Simulation summary

Within HSE06@PBE, rock-salt NaF (space group #225) (-1% (001) biaxial strain) is found to have a theoretical minimum direct energy gap of 8.834 eV. As measured, unstrained NaF (NaCl structure, Fm-3m) has a band gap of 11.6 eV.

Within PBE0@PBE, a 2D form of BiInSTe2 is found to have a theoretical minimum direct energy gap of 1.990 eV.

Within PBE+D3(BJ), Ga2TeSe (space group R3m) is found to have a theoretical minimum direct energy gap of 0.282 eV. Experimentally, GaTe0.5Se0.5 (alloy, monoclinic, C2/m) has a band gap of 1.8 eV (nanostructure, photoluminescence).

cubic CdF2 was studied in GW (G0W0 from PBE), where its theoretical minimum direct energy gap equals 5.952 eV. Experimentally, it has a smallest direct gap of 8.4 eV.

BP (space group P-6m2) (+1% biaxial strain in the (0001) plane) was studied in GFN1-xTB (tight binding), where its theoretical minimum direct energy gap equals 0.726 eV. Experiment gives BP (F-43m) a smallest direct gap of 4.25 eV (film, photo- and electroreflectance).

hexagonal TiSiC2 (space group #186) (+2% (0001) biaxial strain, out-of-plane dimension fixed) was studied in DFT-PBE, where its theoretical minimum direct energy gap equals 1.081 eV.

Within HSE06@PBE, trigonal Sn3SiGe5C9 (space group #157) (-2% (0001) biaxial strain) is found to have a theoretical minimum direct energy gap of 2.706 eV.

Within WC, ZrO2 (space group P42/nmc) is found to have a theoretical minimum direct energy gap of 4.020 eV. Experiment gives ZrO2 (tetragonal, P42/nmc) a smallest direct gap of 5.87 eV (film, nanostructure, 5 nm layers in Al2O3 nanolaminate, Al2O3 absorption subtracted, optical transmission and reflection).